First-principles data

Within PBE+D3(BJ), Bi3SbTe6 (Pm) (+3% biaxial strain in the (001) plane) is found to have an a-axis length of 7.778 Å, a cell length b of 4.486 Å, a cell parameter along the c axis of 10.09 Å, a ρ of 7.389 g/cm3, a mean nearest-neighbour distance of 3.091 Å and a shortest Bi–X distance (X in the first shell) of 3.070 Å. GeSi$_{3}$O$_{8}$ (C2/m) was studied in rigid-ion Morse (force field), where its volume equals 8.6 Å3/atom. A sheet of In2SeS was studied in DFT (PBEsol), where its calculated E$_{g}$ (direct) equals 1.960 eV. cubic CsO$_{4}$Cl (-1% uniaxial strain along [110]) was studied in DFT (LDA), where its m$_{e}$* equals 0.58 mₑ. Within PBE+D3(BJ), W$_{3}$SnSe$_{5}$Te$_{3}$ (Pm) (-4.5% uniaxial strain along [010], other dimensions held) is found to have a mean nearest-neighbour distance of 2.591 Å, a shortest W–X distance (X in the first shell) of 2.527 Å and a longest center-to-vertex distance in the W coordination polyhedron of 2.767 Å. Within DFT (PBEsol), SrAl$_{2}$ZrO$_{6}$ (R32) (at 4 GPa) is found to have a volume of 9.9 Å3/atom. Within DFT (PBE), PbTaAsO$_{6}$ (P312) is found to have a directionally averaged hole effective mass (harmonic mean) of 0.615 mₑ, a Hill shear modulus of 42.77 GPa, a Young's modulus E in the Hill approximation of 112.5 GPa, a second-order elastic constant C$_{11}$ of 224.7 GPa and a second-order elastic constant C$_{12}$ of 118.1 GPa. NbWS$_{2}$Se$_{2}$ (P3m1) (-1.6% biaxial strain in the (0001) plane) was studied in PBE+D3(BJ), where its strain component in the direction normal to (0001) equals 0.452 %. Pt$_{2}$AgCu$_{5}$ (Cmmm) (-0.75% biaxial strain in the (010) plane) was studied in SevenNet-l3i5 (machine-learned potential), where its E$_{strained}$ − E$_{unstrained}$ equals 0.834 meV per atom and its mean in-plane stress (negative in compression) equals -1.328 GPa. Within DFT (PBE), Fe$_{3}$NiP$_{4}$ (Pm) is found to have a DOS near E$_{F}$ (about ±0.2 eV) of 0.368 states/eV per atom. Li$_{2}$TaNbSe$_{6}$ (R3) was studied in DFT (PBE), where its ρ equals 5.673 g/cm3, its mean nearest-neighbour distance equals 2.516 Å, its a-axis length equals 6.632 Å, its cell parameter along the c axis equals 17.56 Å and its average Se-site bond length (4 nearest neighbors) equals 2.648 Å. Within PET-OMat-S (machine-learned potential), Cu$_{2}$NiSn (Amm2) is found to have a lowest q = 0 optical phonon frequency ν$_{opt}$ (minus sign if imaginary) of 82.77 cm⁻¹. Within PET-MAD-S 1.6 (machine-learned potential), BeHgS2 (P4/mmm) is found to have a Hill shear modulus of 36.85 GPa, a Young's modulus E in the Hill approximation of 96.81 GPa, a second-order elastic constant C$_{11}$ of 142.2 GPa, a second-order elastic constant C$_{12}$ of 51.62 GPa, a second-order elastic constant C$_{13}$ of 62.31 GPa and a second-order elastic constant C$_{33}$ of 143.6 GPa. Be$_{3}$TlPBi$_{2}$ (P$\bar{6}$m2) was studied in DFT (PBE), where its volume equals 22.5 Å3/atom. Within PET-MAD-S 1.6 (machine-learned potential), Fe (Fm$\bar{3}$m) is found to have a Hill shear modulus of 150.1 GPa, a Young's modulus E in the Hill approximation of 374.5 GPa, a second-order elastic constant C$_{11}$ of 370.6 GPa, a second-order elastic constant C$_{12}$ of 184.9 GPa, a second-order elastic constant C$_{44}$ of 207.2 GPa and a polycrystalline Poisson's ratio ν (Hill average) of 0.247. As measured, Fe (Im-3m) has a shear modulus of 82 GPa (polycrystal, electrolytic). As measured, Fe (bcc, Im-3m) has a Young's modulus of 211 GPa. As measured, Fe (α, Im-3m) has a Poisson's ratio of 0.29 (298 K). W$_{3}$Zr$_{5}$Si$_{6}$Ge$_{2}$ (Pmm2) was studied in r2SCAN+rVV10, where its DOS near E$_{F}$ (about ±0.4 eV) equals 0.440 states/eV per atom. Within GW (G0W0@LDA), cubic CaZrO3 (Pm-3m) is found to have a calculated bandgap energy of 5.19 eV. chalcopyrite CuGaSe$_{2}$ (-0.75% biaxial strain in the (001) plane) was studied in DFT (PBE), where its calculated E$_{g}$ (direct) equals 0.308 eV. Experiment gives unstrained CuGaSe2 (chalcopyrite, I-42d) a band gap of 1.68 eV (300 K). GeSi$_{3}$ (P$\bar{4}$m2) (-1.5% biaxial strain in the (100) plane) was studied in DFT (PBE), where its E$_{strained}$ − E$_{unstrained}$ equals 5.751 meV per atom and its mean in-plane stress (negative in compression) equals -2.914 GPa. Within DFT (PBEsol), CuInAl (F$\bar{4}$3m) (on the lattice of AuInAl) is found to have a DOS near E$_{F}$ (about ±0.2 eV) of 0.367 states/eV per atom and an average electron speed at the Fermi level of 11.54 10⁵ m/s. spinel Co$_{2}$TiO$_{4}$ (Fd$\bar{3}$m) was studied in hybrid DFT (HSE06), where its maximum atom-resolved spin moment equals 2.639 μB. Experimentally, Co2TiO4 (alloy, Fd-3m) has an ordered moment of 2.11 μB (for Co, 1.6 K, neutron powder diffraction). Within DFT (PBE), Ni$_{2}$InSb (P2$_{1}$) (at 4 GPa) is found to have an a-axis length of 4.944 Å, a cell length b of 5.114 Å, a cell parameter along the c axis of 5.146 Å, a ρ of 9.075 g/cm3 and a mean nearest-neighbour distance of 2.587 Å. Within DFT (PBEsol), Ru$_{2}$FeSn (Fm$\bar{3}$m) (+1.2% biaxial strain in the (001) plane) is found to have a ρ of 10.65 g/cm3, a mean nearest-neighbour distance of 2.673 Å, a shortest Ru–X distance (X in the first shell) of 2.673 Å, a longest center-to-vertex distance in the Ru coordination polyhedron of 2.673 Å and a strain component in the direction normal to (001) of -1.265 %. A two-dimensional crystal of MoO$_{3}$ (-1.5% biaxial strain in its plane) was studied in DFT (PBE), where its directionally averaged hole effective mass (harmonic mean) equals 1.229 mₑ, its E$_{strained}$ − E$_{unstrained}$ equals 4.256 meV per atom and its avg. in-plane σ$_{2D}$ (tension > 0) equals -2.258 N/m. Within DFT (LDA), KBaTi$_{2}$O$_{6}$ (P4/mmm) (+2.4% biaxial strain in the (001) plane, other dimensions held) is found to have a calculated bandgap energy of 0.00 eV. VFe$_{2}$Co (P4/mmm) (-0.75% uniaxial strain along [100]) was studied in MACE-MPA-0 (machine-learned potential), where its volume equals 11.9 Å3/atom. Within LAK, BaPbFeBiO$_{6}$ (F$\bar{4}$3m) is found to have a maximum atom-resolved spin moment of 3.082 μB. K2NbSbO6 (Fm-3m) was studied in AM05, where its calculated E$_{g}$ (direct) equals 1.780 eV. Within DFT (LDA), Sr$_{2}$OsGaO$_{6}$ (Fm$\bar{3}$m) (remark: not the ground state) is found to have a magnetic moment of 0.15 Bohr magnetons per atom. Within SevenNet-0 (machine-learned potential), ScAl$_{3}$O$_{6}$ (R3) is found to have a lowest q = 0 optical phonon frequency ν$_{opt}$ (minus sign if imaginary) of 234.9 cm⁻¹. CuPt-ordered GaAlAs$_{2}$ (+1.5% uniaxial strain along [1-100]) was studied in PET-OMat-S (machine-learned potential), where its volume equals 23.9 Å3/atom. Within DFT (PBE), C$_{2}$GeSi (C2/m) is found to have a volume of 11.4 Å3/atom.